At the r2SCAN+D4 level, MgB4 (space group #62) shows an atomic volume of 8.8 Å³/atom. In the lab, it shows a volume of 9.04 Å³/atom (diffraction).

According to AM05, SnZnCu2Se4 (space group #121) has an atomic volume of 22.8 Å³/atom. Experimentally, it has a volume of 22.93 Å³/atom (diffraction).

At the revPBE+D3 level, scacchite (MnCl2) (space group R-3m) (remark: D3 may have made this false) shows an atomic volume of 21.9 Å³/atom.

At the BEEF-vdW level, sulvanite VCu3S4 (space group #215) shows an atomic volume of 20.5 Å³/atom. Measurements on it find a volume of 19.59 Å³/atom (diffraction).

According to r2SCAN0, TbB2 (space group P6/mmm) has an atomic volume of 12.2 Å³/atom. Experiment gives it a volume of 12.20 Å³/atom (diffraction).

According to r2SCAN+rVV10, KAsSe2 (space group #9) has an atomic volume of 30.2 Å³/atom. In experiments on KAsSe2 (P1), the volume is 30.79 Å³/atom (diffraction).

According to r2SCAN+D4, Heusler InTiNi2 has an atomic volume of 13.8 Å³/atom.

At the B3LYP level, ilmenite BiNaO3 shows an atomic volume of 14.8 Å³/atom. In experiments on it, the volume is 14.31 Å³/atom (diffraction).

According to r2SCAN0, orthorhombic PtSi (space group Pnma) has an atomic volume of 14.8 Å³/atom. In experiments on it, the volume is 14.79 Å³/atom (diffraction).

At the HSEsol level, CaTe2O5 (space group P21/c) shows an atomic volume of 16.6 Å³/atom. In experiments on it, the volume is 16.87 Å³/atom (293 K, diffraction).

At the optB88-vdW level, 1T-ZrS2 (space group #164) shows an atomic volume of 22.9 Å³/atom.

According to LDA, KInTe2O6 (space group #62) has an atomic volume of 14.7 Å³/atom. Experimentally, KInTe2O6 (Pnma) has a volume of 16.01 Å³/atom (298 K, diffraction).

According to revPBE+D3, Cd4As2I3 (space group #205) has an atomic volume of 29.9 Å³/atom. In experiments on it, the volume is 30.46 Å³/atom (diffraction).

At the LDA level, cubic vacancy-ordered double perovskite Rb2TeI6 shows an atomic volume of 39.7 Å³/atom.

According to r2SCAN, t-ZrO2 has an atomic volume of 11.3 Å³/atom. As measured, it has a volume of 11.13 Å³/atom (diffraction).

According to MS2, Bi2PbS4 (space group #62) has an atomic volume of 24.9 Å³/atom. Experimentally, it has a volume of 24.86 Å³/atom (diffraction).